Computed values

1. CsFeBP$_{3}$O$_{11}$ (No. 62): r2SCAN+U average volume per atom 13.8 A^3/atom [measured: volume 13.38 Å³/atom (293 K, diffraction)]
2. ordered CaTe$_{0.25}$Se$_{0.75}$(01-15) (No. 166): r2SCAN+rVV10 surface energy per unit area 0.69 J/m2
3. Al$_{2}$ZrO$_{5}$ (No. 63): DFT-r2SCAN formation enthalpy -3.36 eV atom⁻¹
4. ScCoGa (P-62m): DFT-r2SCAN site magnetic moment (max.) 1.47 μ_B, spontaneous magnetization 0.00 T, abs((N_↑ − N_↓)/(N_↑ + N_↓)) at E$_{F}$ 0.00 %, energy of the lowest non-ferromagnetic order relative to the ferromagnetic state -45 meV per magnetic atom
5. Ca$_{3}$Co$_{2}$O$_{5}$ (No. 38): r2SCAN+U average volume per atom 13.1 A^3/atom
6. ZrTiVMn$_{3}$ (No. 99): DFT-r2SCAN shear modulus G 51 GPa, Young's modulus E 125 GPa
7. AlSbO3S (P-1): r2SCAN+rVV10 crystal density 3.92 g/cm^3, energy above the convex hull of competing phases 46 meV per atom, crystal binding energy relative to isolated atoms 5.03 eV atom⁻¹
8. SrNb$_{2}$ (No. 51): DFT-r2SCAN formation enthalpy 0.05 eV atom⁻¹
9. CuW$_{2}$O$_{6}$ (No. 123): DFT-r2SCAN average volume per atom 12.9 A^3/atom
10. Cu$_{2}$Zn$_{3}$S$_{4}$ (No. 8): r2SCAN+rVV10 formation enthalpy -0.67 eV atom⁻¹
11. LuFeSi (Pnma): DFT-r2SCAN crystal density 8.56 g/cm^3, crystal binding energy relative to isolated atoms 5.10 eV atom⁻¹, total DOS at the Fermi energy 0.421 per eV per atom
12. BaIn$_{2}$Sn$_{2}$Sb$_{2}$ (No. 166): r2SCAN+rVV10 average volume per atom 35.2 A^3/atom
13. BaHfSeS$_{2}$ (No. 19): r2SCAN+rVV10 average volume per atom 25.4 A^3/atom
14. Sr$_{2}$YMnO$_{5}$ (No. 12): r2SCAN+U site magnetic moment (max.) 3.18 μ_B, spontaneous magnetization 0.00 T, energy of the lowest non-ferromagnetic order relative to the ferromagnetic state -28 meV per magnetic atom
15. Ta$_{3}$C (No. 12): DFT-r2SCAN crystal density 15.44 g/cm^3, energy above the convex hull of competing phases 29 meV per atom, crystal binding energy relative to isolated atoms 8.37 eV atom⁻¹, total DOS at the Fermi energy 0.48 per eV per atom
16. MnFe$_{2}$O$_{4}$ (No. 6): r2SCAN+U average volume per atom 11.1 A^3/atom [measured: MnFe2O4 (Fd-3m): volume 10.96 Å³/atom (diffraction)]
17. BaNb$_{2}$Ni (No. 100): DFT-r2SCAN (remark: the magnetic order is undecided) net magnetic moment μ 0.01 μB/atom
18. SrMnSO$_{6}$ (No. 149): r2SCAN+U formation enthalpy -1.94 eV atom⁻¹
19. TiV$_{2}$S$_{7}$ (No. 11): r2SCAN+rVV10 formation enthalpy -1.08 eV atom⁻¹
20. Th$_{3}$OsIrGa$_{2}$ (No. 44): DFT-r2SCAN net magnetic moment μ 0.00 μB/atom
21. ordered PdSe$_{0.5}$S$_{0.5}$ (No. 15): r2SCAN+rVV10 net magnetic moment μ 0.00 μB/atom
22. CoIn (P6/mmm): DFT-r2SCAN crystal density 8.13 g/cm^3, energy above the convex hull of competing phases 25 meV per atom, crystal binding energy relative to isolated atoms 3.55 eV atom⁻¹, total DOS at the Fermi energy 0.53 per eV per atom
23. Ge2Se5 (P21/c): r2SCAN+rVV10 average volume per atom 29.1 A^3/atom
24. GeTeSe (No. 14): r2SCAN+rVV10 average volume per atom 30.3 A^3/atom
25. Ba$_{4}$As$_{2}$Te (No. 122), carriers: electrons: a model fitted to full electron-phonon transport (PBEsol, on bands fitted to HSE06's) optimized power factor S²σ for electron doping (directional mean, model calibrated on full matrix elements) 4.4 μW/(cm K²)
26. Y$_{2}$MoN$_{3}$ (No. 63): DFT-r2SCAN formation enthalpy -1.29 eV atom⁻¹
27. Y$_{2}$CoSnO$_{6}$ (No. 73): r2SCAN+U+rVV10 net magnetic moment μ 0.00 μB/atom
28. CoO$_{2}$ (No. 60): r2SCAN+U crystal density 5.98 g/cm^3, total DOS at the Fermi energy 0.113 per eV per atom
29. Pb$_{11}$Mg$_{18}$O$_{40}$ (No. 12): DFT-r2SCAN crystal density 6.59 g/cm^3, energy above the convex hull of competing phases 29 meV per atom, crystal binding energy relative to isolated atoms 4.55 eV atom⁻¹
30. Zr$_{3}$(P$_{2}$S$_{6}$)$_{2}$S$_{2}$ (No. 12): r2SCAN+rVV10 formation enthalpy -0.82 eV atom⁻¹
31. Co$_{7}$NiSi$_{16}$ (No. 225): DFT-r2SCAN shear modulus G 82 GPa, Young's modulus E 217 GPa
32. MnFe$_{3}$In$_{3}$GaO$_{12}$ (No. 63): r2SCAN+U crystal density 5.99 g/cm^3, energy above the convex hull of competing phases 36 meV per atom